First-principles data

compound  space group  case  functional  remark  result  measured
GeO₆Si₂  C2, monoclinic  -  PBE  -  min. O–1NN distance 1.627 Å; longest O–X distance (X = first-shell neighbor) 1.754 Å  -
AlGaIn₂N₄  P3m1, trigonal  ordered, space group P3m1, 10% unlike pairs  PET-OMAD-S (machine-learned potential)  -  ΔEf -0.44 eV atom⁻¹  -
HfSnSe4  -  sheet  PBEsol  -  work function Φ 5.80 eV  -
CNiO₃  R-3c, rhombohedral  -  LDA  not the ground state  magnetization M 0.40 μB per atom  -
SrH4O3  Pmc21  -1.6% biaxial strain in the (100) plane  PBE+D3(BJ)  -  theoretical minimum direct band gap 4.489 eV  -
GdInPb  P6₃/mmc, hexagonal  -  PBE  -  magnetization M 2.38 μB per atom  -
rhombohedral Bi₂Se₃  -  biaxially strained by -1% in the (0001) plane  PBE+D3(BJ)  -  theoretical minimum direct band gap 0.205 eV  unstrained Bi2Se3 (tetradymite, R-3m): band gap = 0.27 eV (298 K)
VOCl  -  sheet, +1.2% biaxial strain in its plane  LDA  -  magnetization M 0.66 μB per atom  -
SnSi2  C2/m  -  GFN1-xTB (tight binding)  -  volume 23.7 A^3/atom  -
O₅SZr  Pnma, orthorhombic  -  PBE  -  volume 16.5 A^3/atom  -
TeZn  F-43m, cubic  -  bond-order (force field)  -  volume 27.4 A^3/atom  volume = 28.22 Å³/atom (diffraction)
B₈CrMn  C2/m, monoclinic  under uniaxial strain of +1.2% in the [100] direction  PBE  -  longest B–X distance (X = first-shell neighbor) 2.219 Å; mean strain normal to the load axis -0.260 %  -